hexagonal close-packed Y / PBE+SOC / cell volume per atom: 32.8 Å³/atom [measured: volume 33.18 Å³/atom (diffraction)]